## ThMn2Co3 (space group P6/mmm, hexagonal)
OFR2 results
mean atomic volume: 14.2 Å³/atom

## Li4CrCl6F (space group R3, rhombohedral)
r2SCAN+U results
mean atomic volume: 20.6 Å³/atom

## SrSbBr (space group C2/m)
r2SCAN+rVV10 results
mean atomic volume: 30.1 Å³/atom

## Lu6WO12 (space group R-3, rhombohedral)
HSE06 results
mean atomic volume: 12.9 Å³/atom

## CaGe(PO4)2 (space group C2/c)
PBE0 results
mean atomic volume: 11.7 Å³/atom
lab value: volume = 11.48 Å³/atom (293 K, diffraction)

## Dy5Mg2 (space group I4/mmm)
PBEsol results
mean atomic volume: 27.8 Å³/atom

## Aurivillius-phase barium bismuth tantalate (space group I4/mmm, tetragonal)
r2SCAN+rVV10 results
mean atomic volume: 13.5 Å³/atom
lab value: volume = 14.09 Å³/atom (diffraction)

## niobium(III) oxide (space group C2/c, monoclinic)
r2SCANh results
mean atomic volume: 11.2 Å³/atom